DFT results

Compound	Symmetry	Case	Functional	Result	measured
Al2TeSe4	#87	at a pressure of 1.5 GPa	DD-PBE0	computed minimum vertical band gap 2.419 eV	-
MgZn2SeTe2	P3m1	+1.2% uniaxial strain along [0001]	MS-PBEl	computed minimum vertical band gap 0.910 eV	-
LaLu3O6	#31	+2% (100) biaxial strain	SG4	computed minimum vertical band gap 2.413 eV	-
Be2SSe	I-42d	-0.8% uniaxial strain along [100]	hybrid DFT (HSE06)	computed minimum vertical band gap 3.747 eV	-
Tl2Ga3P3S3	Pm	-	hybrid DFT (HSE06)	computed minimum vertical band gap 1.503 eV	-
InAl2NP2	I-4m2	-1.5% uniaxial strain along [001]	hybrid DFT (HSE06)	computed minimum vertical band gap 1.192 eV	-
SnCdTe2	P3m1	-	hybrid DFT (HSE06)	computed minimum vertical band gap 0.445 eV	-
InAl2BN4	#111	-	HSE03	computed minimum vertical band gap 3.090 eV	-
Rb4GaBr5	#79	-	hybrid DFT (HSE06)	computed minimum vertical band gap 4.540 eV	-
ordered MgS0.2Se0.8	#139	biaxially strained by +1.5% in the (001) plane, cell otherwise fixed	LDA (VWN)	computed minimum vertical band gap 1.831 eV	-
CaSnSe2	R-3m	-	hybrid DFT (HSE06)	computed minimum vertical band gap 1.437 eV	-
lanthanum yttriate	#11	-	DFT (PBEsol)	computed minimum vertical band gap 2.927 eV	-
ordered Sn0.125Si0.875	#115	+1% (001) biaxial strain	hybrid DFT (HSE06)	computed minimum vertical band gap 0.907 eV	-
MgCdSnS3	#156	in the MgPbSnS3 lattice	hybrid DFT (HSE06)	computed minimum vertical band gap 1.785 eV	-
Na2PbCdCl6	R3	+0.5% uniaxial strain along [1-100]	DFT (PBEsol)	computed minimum vertical band gap 3.634 eV	-
Na2SrSbF	#123	-	r2SCANh	computed minimum vertical band gap 1.885 eV	-
MgCdZn2S4	Cm	+1.6% biaxial strain in the (001) plane	DFT (r2SCAN)	computed minimum vertical band gap 2.434 eV	-
Sr2ZnO2Br2	#12	-	hybrid DFT (HSE06)	computed minimum vertical band gap 5.094 eV	-
dicalcium stannate	#62	-	hybrid DFT (HSE06)	computed minimum vertical band gap 4.127 eV	Ca2SnO4 (Pbam): band gap = 5.05 eV
ordered AlAs0.75Sb0.25	#25	-	DFT (LDA)	computed minimum vertical band gap 0.789 eV	-
NaLiSn2Cl6	R3	-	DFT (PBEsol)	computed minimum vertical band gap 3.238 eV	-
ordered Sc0.5Al0.5N	#160	at a pressure of 16 GPa	GW (G0W0 from PBE)	computed minimum vertical band gap 4.393 eV	-
tetragonal perovskite strontium hafnium oxide	-	+1.5% (110) biaxial strain	DFT (PBEsol)	computed minimum vertical band gap 3.932 eV	SrHfO3 (Pnma): band gap = 6.1 eV (film, spectroscopic ellipsometry)
Cu2Ga2STe3	#5	biaxially strained by +2% in the (001) plane, cell otherwise fixed	hybrid DFT (HSE06)	computed minimum vertical band gap 1.247 eV; E_strain 8.006 meV/atom; mean biaxial stress (tension positive) 2.416 GPa	-
Mg2ZrO4	#74	-	hybrid DFT (HSE06)	computed minimum vertical band gap 5.519 eV	-
RbLiZnO2	P3m1	on the lattice of KLiZnO2	WC	computed minimum vertical band gap 2.066 eV	-
Zn3S2Te	#119	-	hybrid DFT (HSE06)	computed minimum vertical band gap 2.191 eV	-
orthorhombic AgCNS	-	-2% (001) biaxial strain	M05-2X	computed minimum vertical band gap 6.022 eV	-
Cu2SiS3	Cmc21	+2.25% biaxial strain in the (010) plane	HISS	computed minimum vertical band gap 2.987 eV	unstrained Cu2SiS3 (Cc): band gap = 2.56 eV (powder)
ordered MgS0.6Se0.4	#8	-1.2% (001) biaxial strain	DD-PBE0	computed minimum vertical band gap 4.567 eV	-
CsRb2Na3P2	#166	in the CsRb2Na3As2 lattice	PBEsol+D3	computed minimum vertical band gap 0.259 eV	-
InAlPAs	P3m1	-1.5% uniaxial strain along [1-100]	DSH	computed minimum vertical band gap 2.076 eV	-